SnSi2 (I41/amd)
functional: GGA-PBEsol
ΔH_f: 0.14 eV atom⁻¹

dhcp Al, B_Al (site 2 of 2), 1 of 36 replaced
functional: PBE+rVV10L
remark: doubtful: it includes the strain energy of another functional's geometry
substitution energy E_sub: 2.04 eV

scheelite LaNbO4
functional: LDA
computed smallest direct gap: 4.119 eV
experiment: LaNbO4 (monoclinic fergusonite, C2/c): band gap = 4.35 eV (powder, UV-vis diffuse reflectance)

Mg4GeSiO8 (Ima2), Cu_Mg (site 1 of 4), 1 of 8 replaced
functional: MACE-MPA-0 (machine-learned potential)
substitution energy E_sub: 4.93 eV

FeS (P4/nmm), ultrathin sheet, thickness of 2 layers
functional: rev-vdW-DF2
remark: doubtful
cleaving energy: 0.41 J/m2

TiNbSi2 (Immm), (100) surface, 7.1 Å film
functional: GGA-PBE
mean density of states in a window of roughly ±0.2 eV centred on E_F: 0.691 states/eV per atom

ZrSnSe4 (P2/m)
functional: optB88-vdW
mean density of states in a window of roughly ±0.2 eV centred on E_F: 0.246 states/eV per atom

HfNb2VC4(11-20) slab (R3m), film 4.7 angstroms in thickness
functional: r²SCAN
surface energy per unit area: 3.41 J/m2

Al2NiAg (P2/m)
functional: GGA-PBE
volumetric mass density: 6.251 g cm⁻³
average distance from each atom to its closest neighbor: 2.653 angstrom
mean interatomic distance between silver and its 12 nearest neighbouring atoms: 2.751 angstrom
mean interatomic distance between nickel and its 12 nearest neighbouring atoms: 2.751 angstrom

TiNb(110) slab (I41/amd), film 4.6 angstroms in thickness
functional: GGA-PBE
remark: doubtful: it includes the strain energy of another functional's geometry
surface energy per unit area: 1.99 J/m2

ScAlO3 (Imma)
functional: mBJ
m_e*: 2.10 mₑ

LuOBiS2 (P4/nmm), ultrathin sheet, 1-layer slab
functional: r2SCAN+D3(BJ)
average distance from each atom to its closest neighbor: 2.436 angstrom
thickness excluding van der Waals radii: 11.01 angstrom
unit-cell parameter a: 3.848 angstrom